Task: estimate the DFT (PBEsol) result for YPt3B (Pm-3m, No. 221).
Answer: volume per atom 15.7 A^3/atom

Task: estimate the PBE+D3(BJ) result for W4SSe7 (P3m1) (-1% biaxial strain in the (0001) plane).
Answer: volume per atom 19.2 A^3/atom

Task: estimate the rev-vdW-DF2 result for ScGe2SbTe5 (P3m1, No. 156) (-3% isotropic strain within the (0001) plane).
Answer: volume per atom 28.1 A^3/atom

Task: estimate the PET-OMAD-S (machine-learned potential) result for In3GaPAs3 (Pm, No. 6).
Answer: volume per atom 26.1 A^3/atom

Q: What does DFT (PBE) give for YMnNi (Pnma, No. 62)?
A: The volume per atom is 17.9 A^3/atom.

Task: estimate the PET-OMat-S (machine-learned potential) result for ZnCdHgSe3 (P3m1, No. 156).
Answer: volume per atom 28.0 A^3/atom

Task: estimate the DFT (PBE) result for α-Fe.
Answer: volume per atom 11.6 A^3/atom
When it is measured, the volume is 11.78 Å³/atom (298 K, diffraction).

Q: What does DFT (PBEsol) give for SrTiO3 (P4/mbm, No. 127) (-0.8% isotropic strain within the (110) plane)?
A: The volume per atom is 11.7 A^3/atom.
Experimentally, unstrained SrTiO3 (Pm-3m) has a volume of 11.91 Å³/atom (diffraction).

Task: estimate the rigid-ion Morse (force field) result for CaMnO2 (C2/m, No. 12) (-0.8% isotropic strain within the (001) plane).
Answer: volume per atom 12.2 A^3/atom

Task: estimate the DFT (PBEsol) result for WO3 (Pm-3m) (-3% uniaxial strain along [001]).
Answer: volume per atom 13.4 A^3/atom
Experimentally, unstrained WO3 (P21/c) has a volume of 13.24 Å³/atom (diffraction).

Q: What does RPBE give for Sc3LaN (Pm-3m, No. 221)?
A: The volume per atom is 21.2 A^3/atom.

Q: What does GFN1-xTB (tight binding) give for NiSi2 (Fm-3m) (-1.2% biaxial strain in the (001) plane)?
A: The volume per atom is 15.0 A^3/atom.
Experimentally, unstrained NiSi2 (Fm-3m) has a volume of 13.17 Å³/atom (diffraction).

Q: What does GFN1-xTB (tight binding) give for ordered Si0.5Sn0.5 (R-3m, No. 166)?
A: The volume per atom is 26.5 A^3/atom.

Q: What does PBE+D3(BJ) give for BiVS2Se2 (P3m1, No. 156)?
A: The volume per atom is 21.5 A^3/atom.

Task: estimate the DFT (PBEsol) result for ordered Co2Si0.75Ge0.25 (Pm, No. 6) (under uniaxial strain of -2% in the [010] direction).
Answer: volume per atom 10.4 A^3/atom

Task: estimate the DFT (r2SCAN) result for CdZnSSe (P3m1).
Answer: volume per atom 23.9 A^3/atom

Q: What does EAM (force field) give for TiMg (Pm-3m, No. 221)?
A: The volume per atom is 19.6 A^3/atom.

Task: estimate the EAM (force field) result for PdNiAg2 (Pmmm, No. 47) (-0.8% isotropic strain within the (010) plane).
Answer: volume per atom 15.1 A^3/atom

Task: estimate the DFT (PBEsol) result for WMoS3O (Imma, No. 74).
Answer: volume per atom 16.1 A^3/atom

Task: estimate the PET-OMat-S+D3(BJ) (machine-learned potential) result for K2PdC2 (P-3m1, No. 164).
Answer: volume per atom 23.5 A^3/atom

Task: estimate the DFT (PBEsol) result for ordered In0.5Al0.5Te (R-3m, No. 166).
Answer: volume per atom 28.0 A^3/atom

Task: estimate the rev-vdW-DF2 result for theta-TaN.
Answer: volume per atom 10.7 A^3/atom
When it is measured, the volume is 10.78 Å³/atom (diffraction).

Q: What does MACE-MPA-0 (machine-learned potential) give for YTaO4 (Cmc21, No. 36) (10 GPa)?
A: The volume per atom is 12.4 A^3/atom.
Measurements on YTaO4 (P2/c) at ambient pressure find a volume of 12.22 Å³/atom (diffraction).

Q: What does DFT (PBEsol) give for Fe5Co4Pd (P4/mmm, No. 123)?
A: The volume per atom is 11.4 A^3/atom.

Q: What does PET-OMat-S (machine-learned potential) give for ordered Mg0.2Cd0.8Te (I-4m2, No. 119)?
A: The volume per atom is 36.0 A^3/atom.

Q: What does PBE+D3(BJ) give for MgSiN2 (P3m1)?
A: The volume per atom is 10.8 A^3/atom.

Task: estimate the rigid-ion Morse (force field) result for MgZnSiO4 (I212121, No. 24).
Answer: volume per atom 11.5 A^3/atom

Task: estimate the SevenNet-l3i5 (machine-learned potential) result for cubic Laves phase CaPt2 (1.5 GPa).
Answer: volume per atom 19.0 A^3/atom

Q: What does DFT (r2SCAN) give for TiTa (Cmmm)?
A: The volume per atom is 17.5 A^3/atom.

Q: What does DFT (PBE) give for In2Ga3AlN6 (P3m1, No. 156) (-0.8% isotropic strain within the (11-20) plane)?
A: The volume per atom is 12.8 A^3/atom.

Q: What does DFT (LDA) give for Cd6ZnS7 (I-4m2, No. 119)?
A: The volume per atom is 23.2 A^3/atom.

Task: estimate the PET-OMAD-S (machine-learned potential) result for Mg2Cd4ZnS7 (R-3m, No. 166) (-2% isotropic strain within the (0001) plane).
Answer: volume per atom 18.1 A^3/atom